[r²SCAN] Zr6RuRhCu [I4cm]: magnetic moment per atom = 0.0 Bohr magnetons per atom
[rev-vdW-DF2] SbBO3 [R3c]: E_f = -1.9 eV per atom
[r2SCAN+U] CuFe3O6 [R3]: magnetic moment per atom = 0.3 Bohr magnetons per atom
[r2SCANh] CaHgO2 [R-3m]: atomic volume = 17 A^3/atom
[r²SCAN] Gd4Mg3Co2 [P2/m]: atomic volume = 25 A^3/atom
[r²SCAN] Na2Cu2TeO6 [C2/m]: atomic volume = 12 A^3/atom; vs expt.: volume = 12.23 Å³/atom (200 K, diffraction)
[r2SCAN+U] Ra3CoO4 [C2/c] (remark: the magnetic order is undecided): magnetic moment per atom = 0.4 Bohr magnetons per atom
[DD-r2SCANH with spin-orbit coupling] Li2MoO4 [I-42d]: calculated band-gap energy = 7.6 eV
[the RPA on formation and cohesion (on PBEsol's orbitals)] KLi2As [Pmmn]: energy of formation from the elements within the RPA = -0.69 eV per atom, cohesive energy in the random-phase approximation = 2.34 eV per atom
[HSEsol] KCdBr3 [Pnma]: atomic volume = 29 A^3/atom
[r²SCAN] Ca3SiO5 [R-3]: magnetic moment per atom = 0.0 Bohr magnetons per atom
[GGA-PBE] Mg4Bi3 [R3c]: atomic volume = 27 A^3/atom
[r2SCAN+rVV10] CaFeO3 [Pnma]: E_f = -2.3 eV per atom
[HSE] TlFeSe2 [C2/m]: calculated band-gap energy = 1.8 eV; vs expt.: band gap = 0.68 eV (electrical conductivity vs temperature)
[HSE] Na2GeN2 [C2/c]: calculated band-gap energy = 2.7 eV
[DD-r2SCANH with spin-orbit coupling] α-TeO2 [P41212]: calculated band-gap energy = 4.7 eV; vs expt.: optical gap = 3.75 eV (α)
[HSE] NbReO6 [P4mm]: calculated lowest direct bandgap = 1.51 eV
[r2SCAN+D4] C5H6OS2 [P21]: ρ_calc = 1.47 g/cm3, energy above the convex hull of competing phases = 206 meV atom⁻¹
[r²SCAN] CaLuAlO4 [C2]: ρ_calc = 6.56 g/cm3, cohesive energy per atom = 6.52 eV per atom
[PBEsol, harmonic] Ra2CeO4 [I4/mmm]: PBEsol frequency of the lowest zone-center optical mode (imaginary given as negative) = 31 cm⁻¹, GGA-PBEsol frequency of the top Gamma-point phonon excluding the LO shift = 471 cm⁻¹, lowest phonon frequency at cell-doubling q-points (PBEsol, negative if imaginary) = -94 cm⁻¹, most negative imaginary-mode wavenumber calculated with the PBEsol functional (0 if none) = -94 cm⁻¹, PBEsol highest phonon frequency ω_max = 685 cm⁻¹
[r2SCAN+rVV10] Co2PdNb4Se12 [C2/m]: ρ_calc = 6.32 g/cm3, energy above the convex hull of competing phases = -11 meV atom⁻¹, cohesive energy per atom = 4.69 eV per atom, DOS(EF) = 0.10 per eV per atom
[the RPA on formation and cohesion (on PBEsol's orbitals)] Li5Ca3MnN6 [P2_1/m] (remark: from α-Mn): energy of formation from the elements within the RPA = -0.65 eV per atom
[r²SCAN] GdRh2S [P4mm]: atomic volume = 18 A^3/atom
[r²SCAN] Y2InGa2 [P4/mbm]: magnetic moment per atom = 0.0 Bohr magnetons per atom
[r2SCAN+U] CoThI4Br2 [C2/m]: magnetic moment per atom = 0.0 Bohr magnetons per atom
[GGA-PBE] NaCl-type ZrS: atomic volume = 18 A^3/atom; vs expt.: ZrS (P4/nmm): volume = 19.88 Å³/atom (diffraction)
[r2SCAN+U] Cs3NiO2(O2)2 [C2]: atomic volume = 23 A^3/atom
[rev-vdW-DF2] PtBr2 [C2/m]: ρ_calc = 7.23 g/cm3, energy above the convex hull of competing phases = 82 meV atom⁻¹; vs expt.: PtBr2 (phase not stated): density = 6.65 g/cm³ (298 K)
[HSE] LiAl3P2S2 [Pmc21]: calculated band-gap energy = 3.2 eV
[r²SCAN] Cs2PdBi2 [Cmcm]: ρ_calc = 6.28 g/cm3, energy above the convex hull of competing phases = -57 meV atom⁻¹, cohesive energy per atom = 2.52 eV per atom
[HSE] K2LiBO3 [C2]: calculated band-gap energy = 5.5 eV
[GGA-PBE] Rb2MnCrO4 [I-4]: calculated lowest direct bandgap = 0.96 eV